When H2GeMoO6 [R-3] (in the H2SnMoO6 lattice) is calculated with HSE, the computed band gap is 2.3 eV. When LaPt5 [P6/mmm] (under biaxial strain of -3% in the (0001) plane) is calculated with GGA-PBEsol, the volume is 18 Å³ per atom. Experiment gives unstrained LaPt5 (P6/mmm) a volume of 18.42 Å³/atom (diffraction). When B2NP [P-6m2] is calculated with GFN1-xTB (tight binding) (remark: doubtful: it relaxed to a cell whose proportions differ from the given one's by over 8%), the electron effective mass is 0.20 electron masses. When VNbO4 [Pmma] is calculated with GGA-PBE, the formation energy is -2.4 eV per atom. When cubic sodium tantalate (under biaxial strain of +3% in the (001) plane) is calculated with HSE06@PBE, the computed smallest direct gap is 4.737 eV. In experiments on unstrained NaTaO3 (perovskite, Pnma), the band gap is 4.0 eV (approximate). When yttrium tantalate [P-4m2] is calculated with GGA-PBEsol, the volume is 11 Å³ per atom. Measurements on YTaO4 (P2/c) find a volume of 12.21 Å³/atom (diffraction). When InAlAsSb [P3m1] (-3% uniaxial strain along [11-20], other dimensions held) is calculated with MACE-MPA-0 (machine-learned potential), the energy relative to the unstrained cell is 6.107 meV/atom and the uniaxial stress, positive in tension is -2.258 GPa. When Mn2Ir3Cu3 [P-4m2] (at 15 gigapascals) is calculated with revPBE, the magnetic moment is 0.8 μB per atom. When ScYN2 [P3m1] (in the ScInN2 lattice) is calculated with r²SCAN, the electron effective mass is 0.61 electron masses. When SnGa2O4 [Ama2] (+2.25% [001]/[100] shear strain) is calculated with HSE06@PBE, the computed smallest direct gap is 4.100 eV. We ran GGA-PBEsol on WSiC2 [R3m] (+0.75% uniaxial strain along [0001]) and found that its volume is 12 Å³ per atom. We ran GFN1-xTB (tight binding) on SnSi5Ge6 [P-4m2] (remark: doubtful: the gap is so narrow that the bands may be inverted) and found that its hole mass (harmonic mean over directions) is 0.159 m_e. We ran GGA-PBEsol on Mn3Sn [P63/mmc] (under biaxial strain of +0.5% in the (0001) plane) and found that its magnetic moment is 1.3 μB per atom. When beta-GaAlO3 (under biaxial strain of +2.4% in the (010) plane) is calculated with GGA-PBE, the energy relative to the unstrained cell is 12.75 meV/atom and the mean in-plane stress, positive in tension is 7.919 GPa. When NbAg5Sn2 [Pmm2] is calculated with MACE-MPA-0 (machine-learned potential), the volume is 19 Å³ per atom. When NbW [Pm-3m] is calculated with GGA-PBEsol, the volume is 16 Å³ per atom. When NbAg [Pm-3m] is calculated with GGA-PBEsol, the formation energy is 0.5 eV per atom. When calcite-type scandium borate (under biaxial strain of +2% in the (11-20) plane, other dimensions fixed) is calculated with CHGNet 0.3.0 (machine-learned potential), the energy relative to the unstrained cell is 8.633 meV/atom and the mean in-plane stress, positive in tension is 6.375 GPa. We ran GGA-PBEsol on Ag2S [Cmcm] (+3% uniaxial strain along [100], other dimensions held) and found that its computed band gap is 0.9 eV. Measurements on unstrained Ag2S (P21/c) find a band gap of 1.1 eV. We ran GGA-PBE on CdCuO2 [P4/mmm] and found that its lowest optical phonon at the zone centre (negative if imaginary) is -181.3 cm⁻¹. We ran GGA-PBEsol on RbLaAsCl [R3m] and found that its formation energy is -1.5 eV per atom. When layered hexagonal AlN [P63/mmc] is calculated with GGA-PBE, the shear modulus (Hill average) is 124.2 GPa, the Young's modulus (Hill average) is 308.8 GPa, the energy relative to the wurtzite structure is 109.0 meV/atom, the Poisson's ratio (Hill average) is 0.243 and the longitudinal speed of sound in a polycrystal is 10.33 km/s. In the lab, AlN (P63mc) shows a shear modulus of 137 GPa (ceramic, 298 K), a Young's modulus of 330 GPa (substrate ceramic) and a Poisson's ratio of 0.25 (ceramic, 298 K). In the lab, AlN (wurtzite, P63mc) shows a longitudinal speed of sound of 10.127 km/s. We ran PBE+D3(BJ) on ordered In0.5Ga0.5S [P-6m2] (at 2 gigapascals) and found that its lowest optical phonon at the zone centre (negative if imaginary) is 28.49 cm⁻¹. We ran SevenNet-l3i5 (machine-learned potential) on Ba2TiCrO6 [P4/mmm] (remark: without LO-TO splitting) and found that its highest zone-center phonon is 474 cm⁻¹.